Comparing methods with experiment: lattice constant c

### YbZn2Sb2 (P-3m1)
| source | value | notes |
|---|---|---|
| DFT-PBEsol | 7.23 Å | calculated |
| experiment | 7.418 Å | single crystal, single-crystal X-ray diffraction |
| experiment | 7.424 Å | powder, Guinier X-ray diffraction |
| experiment | 7.426 Å | - |
| experiment | 7.401 Å | trigonal CaAl2Si2 type, 173 K, single crystal x-ray diffraction |

### KMgSb (P4/nmm)
| source | value | notes |
|---|---|---|
| DFT (LDA) | 8.055 Å | calculated |
| DFT-PBEsol | 8.213 Å | calculated |
| DFT-r2SCAN | 8.252 Å | calculated |
| experiment | 8.202 Å | - |

### TbFe2B2 (I4/mmm)
| source | value | notes |
|---|---|---|
| DFT-PBEsol | 9.151 Å | calculated |
| experiment | 9.473 Å | ThCr2Si2 type, 298 K |

### rhombohedral ZnIn2S4 (R3m)
| source | value | notes |
|---|---|---|
| HSE06+D3 | 36.81 Å | calculated |
| r2SCAN+D3(BJ) | 36.63 Å | calculated |
| PBE+D3(BJ) | 36.5 Å | calculated |
| experiment | 37.02 Å | (III)a layered polytype, 300 K |
| experiment | 37.1 Å | In2ZnS4 type, rhombohedral (hR7) |
| experiment | 37.06 Å | hexagonal cell |
| experiment | 37.067 Å | polytype IIIa |

### LiNO3 (R-3c)
| source | value | notes |
|---|---|---|
| DFT-PBE | 15.39 Å | calculated |
| DFT-r2SCAN | 14.96 Å | calculated |
| DFT (LDA) | 14.32 Å | calculated |
| experiment | 15.22 Å | - |
| experiment | 15.206 Å | calcite type (NaNO3 structure), hexagonal cell, 293 K |
| experiment | 15.215 Å | single crystal, single-crystal X-ray diffraction |
| experiment | 15.23 Å | G0_1 type |

### PbI2 (P63mc)
| source | value | notes |
|---|---|---|
| PBE+D3(BJ) | 27.86 Å | calculated |
| experiment | 13.958 Å | 4-layer polytype |

### La4MnOSe6 (P63mc)
| source | value | notes |
|---|---|---|
| DFT-PBEsol | 7.006 Å | calculated |
| DFT-r2SCAN | 7.111 Å | calculated |
| experiment | 7.072 Å | 153 K, X-ray diffraction |

### Sc3CrO6 (R-3)
| source | value | notes |
|---|---|---|
| DFT-r2SCAN | 10.21 Å | calculated |
| DFT (LDA) | 10.03 Å | calculated |
| DFT-HSE06 | 10.22 Å | calculated |
| experiment | 10.22 Å | - |

### LuAuIn (P-62m)
| source | value | notes |
|---|---|---|
| DFT-r2SCAN | 3.772 Å | calculated |
| experiment | 3.82 Å | Fe2P type, X-ray powder diffraction |

### TbNi2Al3 (P6/mmm)
| source | value | notes |
|---|---|---|
| DFT-PBE | 4.073 Å | calculated |
| experiment | 3.972 Å | HoNi2.6Ga2.4 type |

### LiGe (I41/a)
| source | value | notes |
|---|---|---|
| DFT-PBE | 5.763 Å | calculated |
| experiment | 5.784 Å | 293 K, diffraction |

### Hf2GaSb3 (P-4m2)
| source | value | notes |
|---|---|---|
| DFT-r2SCAN | 8.677 Å | calculated |
| DFT-PBEsol | 8.583 Å | calculated |
| experiment | 8.627 Å | X-ray powder diffraction |

### ErSi2 (P6/mmm)
| source | value | notes |
|---|---|---|
| DFT-PBE | 3.873 Å | calculated |
| PBE0 | 3.888 Å | calculated |
| DFT-HSE06 | 3.897 Å | calculated |
| experiment | 4.085 Å | AlB2 type |

### CdP2 (I4122)
| source | value | notes |
|---|---|---|
| DFT-r2SCAN | 4.481 Å | calculated |
| DFT-PBEsol | 4.427 Å | calculated |
| experiment | 4.46 Å | X-ray diffraction |

### Ti3ZnC2 MAX phase
| source | value | notes |
|---|---|---|
| DFT-r2SCAN | 18.51 Å | calculated |
| experiment | 18.721 Å | powder XRD |

### HfFe6Ge6 (P6/mmm)
| source | value | notes |
|---|---|---|
| DFT-PBE | 8.082 Å | calculated |
| DFT-PBEsol | 7.951 Å | calculated |
| experiment | 8.032 Å | X-ray diffraction |